Benchmark for Ta4Pd3Te16 (C2/m)

### Volume
| source | value | notes |
|---|---|---|
| r2SCAN+rVV10 | 27.24 Å³/atom | calculated |
| measured | 26.26 Å³/atom | diffraction |

### Debye temperature
| source | value | notes |
|---|---|---|
| r2SCAN+rVV10 | 169 K | calculated |
| measured | 148.8 K | calorimetric, T³ term of the low-temperature heat capacity |

### Band gap
| source | value | notes |
|---|---|---|
| r2SCAN+rVV10 | 0.00 eV | calculated |
| HSE | 0.00 eV | calculated |
| measured | 0 eV | metallic, no gap |